Computed values

At the DFT-PBEsol level, NaSrBa2 (space group P4mm) shows a lowest ω_opt(Γ) (< 0 if imaginary) of 47.39 cm⁻¹.

At the OFR2 level, AuTi3 (space group I4/mmm) shows a formation energy of -0.24 eV atom⁻¹.

At the hybrid DFT (HSE06) level, Fe2CrCSn (space group P4/mmm) (+3% [001] uniaxial strain, lateral dimensions fixed) (remark: doubtful; without LO-TO splitting) shows an ω_max(Γ) of 590 cm⁻¹.

At the AM05 level, ZrHfFe2Mn2Si4 (space group C222) (remark: doubtful: it includes the strain energy of another functional's geometry) shows a formation energy of -0.65 eV atom⁻¹.

According to hybrid DFT (HSE06), NiRhIrTa (space group Pmmm) (constrained to the HfIrRhNi lattice) has a computed band gap of 0.00 eV.

At the DFT-PBEsol level, GaV4SiN2 (space group P-6m2) shows a lowest ω_opt(Γ) (< 0 if imaginary) of 110.1 cm⁻¹, a ρab (phonon-limited, 300 K) of 32.66 μΩ-cm, a phonon-limited electrical resistivity ρc at 300 K of 165.9 μΩ-cm, an electron-phonon coupling strength λ of 0.788 and a conduction-electron mean free path at 300 K of 2.034 nm.

According to DFT-PBEsol, Rb4KH5 (space group R-3m) (remark: doubtful) has an electron band mass of 0.47 m_e.

At the DFT-PBEsol level, TaSiP (space group P4/nmm) shows a cell volume per atom of 14.8 A^3/atom.

At the DFT (r2SCAN) level, beta-beryllium oxide (+2% [110] uniaxial strain, lateral dimensions fixed) shows a strain energy of 3.461 meV/atom and a σ (uniaxial, tension positive) of 7.717 GPa.

At the r2SCAN+D3(BJ) level, α-ZrNCl (space group Pmmn) (remark: without LO-TO splitting) shows an ω_max(Γ) of 661 cm⁻¹. Experiment gives ZrNCl (R-3m) a highest zone-centre phonon of 601 cm⁻¹ (Raman scattering).

At the DFT-PBEsol level, bismuth oxysulfide (space group P-3m1) (ε_biax = +2% in the (0001) plane, all other strains zero) shows a strain energy of 9.794 meV/atom and a mean in-plane stress (negative in compression) of 4.206 GPa.

At the DD-r2SCANH level, Zn2BeTe3 (space group Imm2) shows a computed minimum direct energy gap of 3.122 eV.

At the DFT-PBEsol level, ZnRh2Nb (space group I4/mmm) shows a formation energy of -0.53 eV atom⁻¹.

According to DFT (r2SCAN), Ag2RuW (space group Ama2) (remark: doubtful) has a resistivity ρ at 300 K of 99.3 μΩ-cm.

At the DFT (r2SCAN) level, BiLaO4 (space group I41/a) (constrained to the LaSbO4 lattice) shows a lowest ω_opt(Γ) (< 0 if imaginary) of 50.04 cm⁻¹, an ε∞ (isotropic average) of 5.042 and a long-wavelength refractive index n∞ averaged over polarisation directions of 2.245.

At the DFT (r2SCAN) level, BaAu2SiTe3Se (space group P1) (+1.6% uniaxial strain along [100], other dimensions held) (remark: without LO-TO splitting) shows an ω_max(Γ) of 380 cm⁻¹.